DFT results

We ran Boltzmann equation in the hybrid HSE06 on Mn3Ga2O8 [C2/m, #12] (temperature: 300) (remark: without scattering by spins) and found that its average lattice thermal conductivity at 300 K from the Boltzmann transport equation (HSE06) is 18.31 W/mK, its smallest eigenvalue of the HSE06 κ_l tensor at 300 K is 7.50 W/mK and its ratio of the largest to the smallest principal lattice thermal conductivity at 300 K calculated with the HSE06 hybrid functional is 4.53.
We ran Boltzmann equation in the hybrid HSE06 on Be2PbGeAs4 [I-4, #82] (temperature: 300) and found that its average lattice thermal conductivity at 300 K from the Boltzmann transport equation (HSE06) is 22.04 W/mK, its lattice contribution to the thermal conductivity at 300 K, minimized over direction (Boltzmann equation, HSE06 hybrid functional) is 18.74 W/mK, its max-to-min anisotropy ratio of the phonon thermal conductivity at 300 K from HSE06 BTE calculations is 1.26, its mean frequency-normalised phonon linewidth at 300 K from HSE06 Boltzmann transport is 0.37 % and its proportion of lattice thermal conductivity due to interband phonon tunnelling at 300 K (Boltzmann transport, HSE06) is 0.22 %.
We ran Boltzmann equation in the hybrid HSE06 on Ga5As3Se3 [Cm, #8] (temperature: 300, grain: 20) and found that its average lattice thermal conductivity at 300 K from the Boltzmann transport equation (HSE06) is 10.38 W/mK, its lattice contribution to the thermal conductivity at 300 K, minimized over direction (Boltzmann equation, HSE06 hybrid functional) is 9.29 W/mK, its max-to-min anisotropy ratio of the phonon thermal conductivity at 300 K from HSE06 BTE calculations is 1.24, its mean frequency-normalised phonon linewidth at 300 K from HSE06 Boltzmann transport is 0.60 %, its proportion of lattice thermal conductivity due to interband phonon tunnelling at 300 K (Boltzmann transport, HSE06) is 1.00 % and its orientation-averaged phonon thermal conductivity at 300 K for a crystallite size of 20 nm, calculated with the HSE06 hybrid functional is 2.17 W/mK.
When NaTa3O8 [P21/c, #14] (temperature: 300) is calculated with Boltzmann equation in the hybrid HSE06, the average lattice thermal conductivity at 300 K from the Boltzmann transport equation (HSE06) is 3.38 W/mK, the lattice contribution to the thermal conductivity at 300 K, minimized over direction (Boltzmann equation, HSE06 hybrid functional) is 2.42 W/mK, the max-to-min anisotropy ratio of the phonon thermal conductivity at 300 K from HSE06 BTE calculations is 1.93, the mean frequency-normalised phonon linewidth at 300 K from HSE06 Boltzmann transport is 2.00 % and the proportion of lattice thermal conductivity due to interband phonon tunnelling at 300 K (Boltzmann transport, HSE06) is 15.76 %.
When ordered Ga0.5Al0.5N [P3m1, #156] (temperature: 300) is calculated with Boltzmann equation in the hybrid HSE06, the average lattice thermal conductivity at 300 K from the Boltzmann transport equation (HSE06) is 189.63 W/mK, the lattice contribution to the thermal conductivity at 300 K, minimized over direction (Boltzmann equation, HSE06 hybrid functional) is 138.58 W/mK, the max-to-min anisotropy ratio of the phonon thermal conductivity at 300 K from HSE06 BTE calculations is 1.55, the mean frequency-normalised phonon linewidth at 300 K from HSE06 Boltzmann transport is 0.30 % and the proportion of lattice thermal conductivity due to interband phonon tunnelling at 300 K (Boltzmann transport, HSE06) is 0.00 %.
When CaSc4Si3O13 [P63] (temperature: 300) is calculated with Boltzmann equation in the hybrid HSE06, the average lattice thermal conductivity at 300 K from the Boltzmann transport equation (HSE06) is 3.54 W/mK, the lattice contribution to the thermal conductivity at 300 K, minimized over direction (Boltzmann equation, HSE06 hybrid functional) is 2.92 W/mK, the max-to-min anisotropy ratio of the phonon thermal conductivity at 300 K from HSE06 BTE calculations is 1.63, the mean frequency-normalised phonon linewidth at 300 K from HSE06 Boltzmann transport is 2.14 % and the proportion of lattice thermal conductivity due to interband phonon tunnelling at 300 K (Boltzmann transport, HSE06) is 25.18 %.
When zirconium trisulphide [P21/m, #11] (temperature: 300) is calculated with Boltzmann equation in the hybrid HSE06+D3, the average lattice thermal conductivity at 300 K from the Boltzmann transport equation (HSE06) is 13.21 W/mK, the lattice contribution to the thermal conductivity at 300 K, minimized over direction (Boltzmann equation, HSE06 hybrid functional) is 2.38 W/mK, the max-to-min anisotropy ratio of the phonon thermal conductivity at 300 K from HSE06 BTE calculations is 9.87, the mean frequency-normalised phonon linewidth at 300 K from HSE06 Boltzmann transport is 0.90 % and the proportion of lattice thermal conductivity due to interband phonon tunnelling at 300 K (Boltzmann transport, HSE06) is 1.00 %.
When AgCuZnSiTe4 [I-4] (temperature: 300) is calculated with Boltzmann equation in the hybrid HSE06, the average lattice thermal conductivity at 300 K from the Boltzmann transport equation (HSE06) is 2.97 W/mK, the lattice contribution to the thermal conductivity at 300 K, minimized over direction (Boltzmann equation, HSE06 hybrid functional) is 2.92 W/mK, the max-to-min anisotropy ratio of the phonon thermal conductivity at 300 K from HSE06 BTE calculations is 1.02, the mean relative phonon linewidth at 300 K (HSE06) is 2.1 % and the proportion of lattice thermal conductivity due to interband phonon tunnelling at 300 K (Boltzmann transport, HSE06) is 3.03 %.
When Sc2MoO6 [P321, #150] (temperature: 300) is calculated with Boltzmann equation in the hybrid HSE06, the average lattice thermal conductivity at 300 K from the Boltzmann transport equation (HSE06) is 2.85 W/mK, the lattice contribution to the thermal conductivity at 300 K, minimized over direction (Boltzmann equation, HSE06 hybrid functional) is 2.84 W/mK, the max-to-min anisotropy ratio of the phonon thermal conductivity at 300 K from HSE06 BTE calculations is 1.01, the mean frequency-normalised phonon linewidth at 300 K from HSE06 Boltzmann transport is 4.41 % and the proportion of lattice thermal conductivity due to interband phonon tunnelling at 300 K (Boltzmann transport, HSE06) is 27.96 %.
When tetragonal strontium molybdate(VI) (temperature: 300) is calculated with Boltzmann equation in the hybrid HSE06, the average lattice thermal conductivity at 300 K from the Boltzmann transport equation (HSE06) is 3.04 W/mK, the lattice contribution to the thermal conductivity at 300 K, minimized over direction (Boltzmann equation, HSE06 hybrid functional) is 2.75 W/mK, the max-to-min anisotropy ratio of the phonon thermal conductivity at 300 K from HSE06 BTE calculations is 1.16, the mean frequency-normalised phonon linewidth at 300 K from HSE06 Boltzmann transport is 2.26 % and the proportion of lattice thermal conductivity due to interband phonon tunnelling at 300 K (Boltzmann transport, HSE06) is 9.43 %. When SrMoO4 (I41/a) is measured, the thermal conductivity is 4.2 W/(m K) (in the basal plane, 300 K).
We ran Boltzmann equation in the hybrid HSE06 on ordered Hg0.5Cd0.5O [C2/m, #12] (temperature: 300) (remark: relaxed again into space group R-3m) and found that its average lattice thermal conductivity at 300 K from the Boltzmann transport equation (HSE06) is 8.95 W/mK, its lattice contribution to the thermal conductivity at 300 K, minimized over direction (Boltzmann equation, HSE06 hybrid functional) is 7.22 W/mK, its max-to-min anisotropy ratio of the phonon thermal conductivity at 300 K from HSE06 BTE calculations is 1.72, its mean frequency-normalised phonon linewidth at 300 K from HSE06 Boltzmann transport is 3.37 % and its proportion of lattice thermal conductivity due to interband phonon tunnelling at 300 K (Boltzmann transport, HSE06) is 1.73 %.
We ran Boltzmann equation in the hybrid HSE06 on Al2Ge2O7 [C2/c, #15] (temperature: 300) and found that its average lattice thermal conductivity at 300 K from the Boltzmann transport equation (HSE06) is 12.73 W/mK, its lattice contribution to the thermal conductivity at 300 K, minimized over direction (Boltzmann equation, HSE06 hybrid functional) is 12.21 W/mK, its max-to-min anisotropy ratio of the phonon thermal conductivity at 300 K from HSE06 BTE calculations is 1.07, its mean frequency-normalised phonon linewidth at 300 K from HSE06 Boltzmann transport is 1.23 % and its proportion of lattice thermal conductivity due to interband phonon tunnelling at 300 K (Boltzmann transport, HSE06) is 4.38 %.
We ran Boltzmann equation in the hybrid HSE06 on SrZr(BO3)2 [R-3] (temperature: 300) and found that its average lattice thermal conductivity at 300 K from the Boltzmann transport equation (HSE06) is 4.71 W/mK, its lattice contribution to the thermal conductivity at 300 K, minimized over direction (Boltzmann equation, HSE06 hybrid functional) is 3.52 W/mK, its max-to-min anisotropy ratio of the phonon thermal conductivity at 300 K from HSE06 BTE calculations is 1.51, its mean frequency-normalised phonon linewidth at 300 K from HSE06 Boltzmann transport is 2.15 % and its proportion of lattice thermal conductivity due to interband phonon tunnelling at 300 K (Boltzmann transport, HSE06) is 5.87 %.
We ran Boltzmann equation in the hybrid HSE06 on ilmenite-type magnesium metagermanate [R-3, #148] (temperature: 300) and found that its average lattice thermal conductivity at 300 K from the Boltzmann transport equation (HSE06) is 16.34 W/mK, its lattice contribution to the thermal conductivity at 300 K, minimized over direction (Boltzmann equation, HSE06 hybrid functional) is 13.98 W/mK, its max-to-min anisotropy ratio of the phonon thermal conductivity at 300 K from HSE06 BTE calculations is 1.25, its mean frequency-normalised phonon linewidth at 300 K from HSE06 Boltzmann transport is 1.21 % and its proportion of lattice thermal conductivity due to interband phonon tunnelling at 300 K (Boltzmann transport, HSE06) is 2.30 %.
When MgNiMn3O8 [Pmn21, #31] (temperature: 300) is calculated with Boltzmann equation in the hybrid HSE06 (remark: without scattering by spins), the average lattice thermal conductivity at 300 K from the Boltzmann transport equation (HSE06) is 15.97 W/mK, the smallest eigenvalue of the HSE06 κ_l tensor at 300 K is 9.26 W/mK and the ratio of the largest to the smallest principal lattice thermal conductivity at 300 K calculated with the HSE06 hybrid functional is 2.16.
When SbO2F [Cc, #9] (temperature: 300) is calculated with Boltzmann equation in the hybrid HSE06, the average lattice thermal conductivity at 300 K from the Boltzmann transport equation (HSE06) is 10.42 W/mK, the lattice contribution to the thermal conductivity at 300 K, minimized over direction (Boltzmann equation, HSE06 hybrid functional) is 7.71 W/mK, the max-to-min anisotropy ratio of the phonon thermal conductivity at 300 K from HSE06 BTE calculations is 1.92, the mean frequency-normalised phonon linewidth at 300 K from HSE06 Boltzmann transport is 2.40 % and the proportion of lattice thermal conductivity due to interband phonon tunnelling at 300 K (Boltzmann transport, HSE06) is 3.00 %.